S incorporated on the O sublattice (site 1 of 3) in Sr2SnO4 (space group P42/ncm, no. 138) (1 in 16) was studied in hybrid DFT (HSE06), where its calculated largest spacing between adjacent energy levels near the Fermi level equals 3.581 eV and its calculated E_gap (HOMO-LUMO) equals 3.581 eV. When undoped Sr2SnO4 (Cmce) is measured, the optical gap is 4.6 eV (roughly, at an unstated temperature, by optical absorption).

Ca substituting for Sc in KScTi2O6 (space group C2/c) (1 in 4) was studied in hybrid DFT (HSE06), where its calculated largest spacing between adjacent energy levels near the Fermi level equals 3.100 eV, its calculated E_gap (HOMO-LUMO) equals 1.897 eV, its total magnetic moment per cell equals 1 μB and its maximum local spin moment equals 0.464 μB.

Within HSE12, Al substituting for Ge in Ag2FeGeSe4 (space group Pm) (1 in 4) is found to have a calculated largest spacing between adjacent energy levels near the Fermi level of 1.659 eV.

Within CAM-B3LYP, Nb incorporated on the Sn sublattice in SrLa2SnO6 (space group P21/c, no. 14) (1 in 4) (remark: doubtful) is found to have a calculated largest spacing between adjacent energy levels near the Fermi level of 4.652 eV.

Ge incorporated on the Al sublattice in CuAlSTe (space group I212121, no. 24) (1 in 8) was studied in r²SCAN+D3(BJ), where its calculated largest spacing between adjacent energy levels near the Fermi level equals 0.458 eV and its calculated E_gap (HOMO-LUMO) equals 0.000 eV.

ZrTiNi2Ge2 (space group R3m, no. 160) was studied in hybrid DFT (HSE06), where its calculated largest spacing between adjacent energy levels near the Fermi level equals 0.831 eV and its calculated E_gap (HOMO-LUMO) equals 0.831 eV.

Sb incorporated on the Sn sublattice in SnO (space group Pca21, no. 29) (1 in 16) was studied in GAM, where its calculated largest spacing between adjacent energy levels near the Fermi level equals 1.468 eV and its calculated E_gap (HOMO-LUMO) equals 0.000 eV. Experimentally, undoped SnO (P4/nmm) has a band gap of 0.7 eV.

Within hybrid DFT (HSE06), S incorporated on the I sublattice (next to 2 In, 1 Na and 3 Rb) in Rb2NaInI4 (space group P2/m, no. 10) (1 in 16) is found to have a calculated largest spacing between adjacent energy levels near the Fermi level of 2.283 eV, a calculated E_gap (HOMO-LUMO) of 0.512 eV, a total magnetic moment per cell of 1 μB and a maximum local spin moment of 0.233 μB.